Simulation summary

## GaSeI [P21/m]
r²SCAN+D3(BJ) results
average volume per atom: 32 A^3/atom

## AsNY2 [P4/mmm, no. 123], at 5 GPa
HSE12 results
average volume per atom: 19 A^3/atom

## ILaN2Th [P2_1/m, no. 11]
HSE06 results
average volume per atom: 26 A^3/atom

## In4NP3 [Cm, no. 8]
SevenNet-0 (machine-learned potential) results
average volume per atom: 24 A^3/atom

## AsS [C2/m]
r²SCAN+D3(BJ) results
remark: doubtful: it relaxed to a cell whose proportions differ from the given one's by over 8%
average volume per atom: 24 A^3/atom
measured: AsS (P21/c): volume = 25.06 Å³/atom (293 K, diffraction)

## In2Na4PSb [Amm2, no. 38]
HSE12s results
average volume per atom: 27 A^3/atom

## ordered In0.8Ga0.2Sb [Imm2, no. 44], under biaxial strain of -2.4% in the (001) plane
r2SCAN results
average volume per atom: 33 A^3/atom

## ordered PbS0.5Se0.5 [I4_1/amd, no. 141], at 2 GPa
r2SCAN results
average volume per atom: 27 A^3/atom

## CsKP2Zn2 [P-3m1, no. 164]
r2SCAN results
average volume per atom: 26 A^3/atom

## As6Ga5In [P3m1, no. 156]
PBEsol results
average volume per atom: 24 A^3/atom

## InAlAsSb [Pmm2]
HISS+SOC results
average volume per atom: 28 A^3/atom

## CsGeI6Sb [P312, no. 149], at 2 GPa
PBEsol results
average volume per atom: 41 A^3/atom

## Sc3CuIn3Si2 [P-62m]
r2SCAN results
average volume per atom: 19 A^3/atom

## C6N4 [P21/c]
rVV10 results
average volume per atom: 15 A^3/atom

## PdV [P4/mmm, no. 123]
r2SCAN results
average volume per atom: 14 A^3/atom

## ordered CdS0.2Se0.8 [R3m, no. 160]
LDA results
average volume per atom: 27 A^3/atom

## Cs2O [Fm-3m, no. 225]
PET-MAD-S 1.6+D3(BJ) (machine-learned potential) results
average volume per atom: 31 A^3/atom
measured: Cs2O (R-3m): volume = 33.10 Å³/atom (diffraction)

## ordered Mg0.2Cd0.8Se [I-4m2, no. 119]
PBEsol results
average volume per atom: 28 A^3/atom

## TaPt [Pmma]
PBEsol results
average volume per atom: 16 A^3/atom

## BaSrF2 [R-3m], +3% biaxial strain in the (0001) plane
HSE06 results
average volume per atom: 30 A^3/atom

## Hf3Se4Te2 [C2/m, no. 12], under biaxial strain of -1.5% in the (100) plane
optB88-vdW results
average volume per atom: 27 A^3/atom

## As3Ge2Sn [Cm, no. 8]
r²SCAN+D3(BJ) results
average volume per atom: 25 A^3/atom

## Mo2PtTi [Ama2, no. 40]
EAM (force field) results
average volume per atom: 16 A^3/atom

## Sc3Cu2Zn [P4/mmm], -0.5% uniaxial strain along [110]
HSE06 results
average volume per atom: 18 A^3/atom

## Pd5VZn [P4/mmm, no. 123]
LDA results
average volume per atom: 14 A^3/atom

## O2PrY [R-3m, no. 166]
HSE06 results
average volume per atom: 20 A^3/atom

## Al2As2GaSb [Imm2, no. 44], under biaxial strain of +1.2% in the (010) plane
BEEF-vdW results
average volume per atom: 26 A^3/atom

## CIrV2 [R3m, no. 160]
HSE06 results
average volume per atom: 11 A^3/atom

## VIr3 [Pm-3m]
LDA results
average volume per atom: 13 A^3/atom
measured: volume = 13.83 Å³/atom (diffraction)

## BaMg [Cmcm, no. 63]
HSE06 results
remark: doubtful: it relaxed to a cell whose proportions differ from the given one's by over 8%
average volume per atom: 45 A^3/atom

## PbPt4Si3Ti4 [I-42m, no. 121]
r2SCAN results
average volume per atom: 18 A^3/atom

## AgLiTe [Cmme, no. 67]
r²SCAN-L results
average volume per atom: 27 A^3/atom